How well do first-principles methods describe Ag3PO4 (P-43n)?

### Density
| source | value | notes |
|---|---|---|
| HSE06 | 6.22 g/cm³ | calculated |
| PBE | 6.1 g/cm³ | calculated |
| r2SCANh | 6.39 g/cm³ | calculated |
| r2SCAN+rVV10 | 6.49 g/cm³ | calculated |
| HSEsol | 6.54 g/cm³ | calculated |
| r2SCAN | 6.37 g/cm³ | calculated |
| PBEsol | 6.526 g/cm³ | calculated |
| measured | 6.37 g/cm³ | cubic, 298 K |
| measured | 6.39 g/cm³ | - |
| measured | 6.4 g/cm³ | - |

### Volume
| source | value | notes |
|---|---|---|
| LDA | 12.73 Å³/atom | calculated |
| vdW-DF-cx | 13.47 Å³/atom | calculated |
| MACE-MPA-0 (machine-learned potential) | 14.36 Å³/atom | calculated |
| HSE06 | 13.96 Å³/atom | calculated |
| BEEF-vdW | 14.55 Å³/atom | calculated |
| SCAN | 13.49 Å³/atom | calculated |
| PBE | 14.23 Å³/atom | calculated |
| vdW-DF3-opt2 | 13.65 Å³/atom | calculated |
| optB86b-vdW | 13.69 Å³/atom | calculated |
| RPBE | 15.1 Å³/atom | calculated |
| MACE-MPA-0+D3(BJ) (machine-learned potential) | 13.88 Å³/atom | calculated |
| PBE0 | 13.92 Å³/atom | calculated |
| r2SCAN | 13.63 Å³/atom | calculated |
| PBEsol | 13.31 Å³/atom | calculated |
| measured | 13.68 Å³/atom | diffraction |

### Lattice constant a
| source | value | notes |
|---|---|---|
| r2SCAN+rVV10 | 5.984 Å | calculated |
| r2SCAN+D4 | 5.991 Å | calculated |
| LDA | 5.884 Å | calculated |
| PBE | 6.106 Å | calculated |
| vdW-DF2 | 6.229 Å | calculated |
| vdW-DF-cx | 5.995 Å | calculated |
| rev-vdW-DF2 | 6.038 Å | calculated |
| PBE0 | 6.061 Å | calculated |
| HSE06 | 6.067 Å | calculated |
| BEEF-vdW | 6.162 Å | calculated |
| PBEsol | 5.976 Å | calculated |
| LAK | 6.114 Å | calculated |
| optB88-vdW | 6.058 Å | calculated |
| r2SCAN | 6.018 Å | calculated |
| measured | 6.01 Å | H2_1, diffraction |